DFT results

Compound	Symmetry	Case	Method	Enthalpy of formation [eV/atom]	lab value
Co2Pd7Te6	C2	-	DFT (r2SCAN)	-0.3	-
YCuTeS	P3m1	-	r²SCAN+rVV10	-1.3	-
RuSb2	Pa-3	-	r²SCAN+rVV10	0.0	RuSb2 (Pnnm): formation enthalpy = -50.39 kJ/mol (powder, high-temperature direct synthesis calorimetry)
CoTiW2S6	Pbcm	-	r²SCAN+rVV10	-1.0	-
Rh2Sb	Fm-3m	-	DFT (r2SCAN)	-0.4	-
Li3Mg6Sb3N2	P-3m1	-	r²SCAN+rVV10	-0.5	-
MnScN2	I41/amd	-	DFT (r2SCAN)	-1.3	-
ScRhCu2	P3	-	DFT (r2SCAN)	-0.5	-
Os2Sb	P21/m	no spin	DFT (r2SCAN)	0.3	-
SeIBr	Pna21	-	r²SCAN+D4	0.0	-
Ni2RhPd2	R-3m	-	DFT (r2SCAN)	0.0	-
Bi2ZnZrO6	P21/c	-	r²SCAN+rVV10	-2.1	-